When tetragonal PdNiCuSi [I-4m2] (at the lattice parameters of PdNiCuGa) is calculated with HSE12, the net moment is 0.2 μB/atom. We ran HSE06 on monoclinic Mg3Pt6Co2Ni [C2/m] (remark: doubtful: the cell isn't fully relaxed) and found that its net moment is 0.6 μB/atom. We ran HSE06 on spinel MgV2O4 (-0.8% [001] uniaxial strain) (remark: not the ground state) and found that its net moment is 0.6 μB/atom. When trigonal Co5Pd [P-3m1] is calculated with r2SCAN, the net moment is 1.6 μB/atom. When CoNi3 [R-3m] (+2.4% biaxial strain in the (0001) plane, other dimensions held) is calculated with PBEsol, the net moment is 0.9 μB/atom. When unstrained CoNi3 (Fm-3m) is measured, the saturation moment per atom is 0.9 μB (extrapolated to 0 K and infinite field, magnetic induction). We ran HISS on rhombohedral PrYO2 [R-3m] and found that its net moment is 0.5 μB/atom. When orthorhombic Mg2ZnCu2O5 [Imm2] is calculated with HSE06, the net moment is 0.2 μB/atom. When orthorhombic TiAg [Pmma] is calculated with r2SCAN, the net moment is 0.7 μB/atom. When orthorhombic Hf3VCN3 [Pmmm] (at the lattice parameters of Hf3TiCN3) is calculated with PBEsol (remark: doubtful), the net moment is 0.2 μB/atom. We ran r2SCAN on tetragonal FeCo2Rh [I-4m2] (pressure: 4 GPa) and found that its net moment is 1.9 μB/atom. When MgTaCo2 [P4/mmm] (+1.6% biaxial strain in the (001) plane) is calculated with HSE06, the net moment is 0.5 μB/atom. We ran r2SCAN on tetragonal Mn3Sn [P4mm] and found that its net moment is 0.0 μB/atom. When WRu [Pm-3m] is calculated with HSE06 (remark: doubtful), the net moment is 0.7 μB/atom. When trigonal SrMn2Bi2 [P-3m1] (at the lattice parameters of CaMn2Bi2) is calculated with r2SCAN, the net moment is 2.0 μB/atom. When rhombohedral AgCuF6 [R-3] ((11-20) plane strained biaxially by +1.2%) is calculated with TASK, the net moment is 0.0 μB/atom. When CuAl2-type FeSn2 is calculated with BEEF-vdW (remark: not the ground state), the net moment is 0.6 μB/atom. When tetragonal TiVRu2Si4 [P4/mmm] (at the lattice parameters of TiVNi2Si4) is calculated with optB86b-vdW, the net moment is 0.1 μB/atom. We ran HSE06 on CaMnCr4Se8 [F-43m] (-1% uniaxial strain along [111]) and found that its net moment is 1.2 μB/atom. When Co8Al3C [P422] is calculated with AM05, the net moment is 0.7 μB/atom. When ZnRhF6 [R-3] is calculated with HSE06, the net moment is 0.1 μB/atom. When tetragonal CeTeCl [P4/nmm] is calculated with r2SCAN, the net moment is 0.3 μB/atom. We ran r2SCAN on wolframite-type NiMoO4 [P2/c] ((010) plane strained biaxially by +2%) (remark: not the ground state) and found that its net moment is 0.3 μB/atom. We ran r2SCAN on trigonal CoPdNi4 [P3m1] (+2.4% [11-20] uniaxial strain) and found that its net moment is 0.9 μB/atom. We ran r2SCAN on Fe2B [C2/m] and found that its net moment is 1.5 μB/atom. Experiment gives Fe2B (CuAl2 type, I4/mcm) a saturation moment per atom of 1.27 μB. We ran PBEsol+SOC on tetragonal CaRuO4 [I4_1/a] ((001) plane strained biaxially by +0.5%) and found that its net moment is 0.0 μB/atom. We ran r2SCAN+rVV10 on rhombohedral MnSc2O [R3m] and found that its net moment is 0.6 μB/atom. We ran HSE06 on cubic HgRhNiIn [F-43m] (at the lattice parameters of MgRhNiIn) and found that its net moment is 0.1 μB/atom. When β-Co2As2O7 [C2/m] (pressure: 5 GPa) is calculated with r2SCAN, the net moment is 0.5 μB/atom. We ran HSE06 on tetragonal Rb2MoOBr5 [I4mm] (at the lattice parameters of Cs2MoOBr5) and found that its net moment is 0.1 μB/atom. When Heusler MnFe2Si (+1.6% biaxial (110) strain at constant perpendicular cell length) is calculated with LDA, the net moment is 0.8 μB/atom. Experiment gives unstrained MnFe2Si (Fm-3m) a saturation moment per atom of 0.4625 μB (2 K, spontaneous magnetization). When rhombohedral LaRhCo2 [R-3m] is calculated with PBEsol+SOC, the net moment is 0.5 μB/atom. We ran r2SCAN on FeRhCoSi [F-43m] (-1% uniaxial strain along [001]) and found that its net moment is 1.4 μB/atom.